Simulation summary

Task: estimate the HSE12s result for IrRh2Al3 in P4/mmm.
Answer: density of states within about 0.4 eV of the Fermi energy 0.206 states/eV per atom

Task: estimate the MACE-MPA-0 (machine-learned potential) result for tetragonal BaO2 in I4/mmm.
Answer: ΔHf -2.04 eV/atom
When it is measured, the formation enthalpy is -634.2 kJ/mol (298 K, Kubaschewski thermochemical tables).

Task: estimate the rMS-RPBEl result for CaYSe2 in P4/mmm.
Answer: density of states within about 0.4 eV of the Fermi energy 0.307 states/eV per atom

Task: estimate the rev-vdW-DF2 result for Nb5RuSiGe in Pmm2 (superlattice with 1/1 periodicity) (remark: doubtful: it includes the strain energy of another functional's geometry).
Answer: ΔHf -0.37 eV/atom